Simulation summary

| crystal | space group | functional | remark | result | expt. |
|---|---|---|---|---|---|
| monoclinic VTaHfC<sub>3</sub> | C2/c | DFT (PBE) | - | formation energy -0.64 eV per atom | - |
| Mg2CdWO6 | Imm2 | SevenNet-0 (machine-learned potential) | - | volume 15.8 Å³/atom | - |
| CoNiCu2 | Imm2 | DFT (PBEsol) | - | lattice parameter along the a axis 2.464 Å; unit-cell parameter b 8.286 Å; c-axis lattice parameter 4.285 Å; mass per unit volume 9.289 g/cm3; average nearest-neighbor distance 2.464 Å; minimum first-shell coordination distance d<sub>min</sub> of Ni 2.464 Å | - |
| tetragonal MoMnBa<sub>2</sub>O<sub>6</sub> | I4/mmm | DFT (PBE) | not the ground state | largest atomic spin magnetic moment 4.216 μB | MoMnBa2O6 (cubic rock-salt-ordered double perovskite, Fm-3m): ordered moment 4.04 μB (powder, for Mn, neutron diffraction) |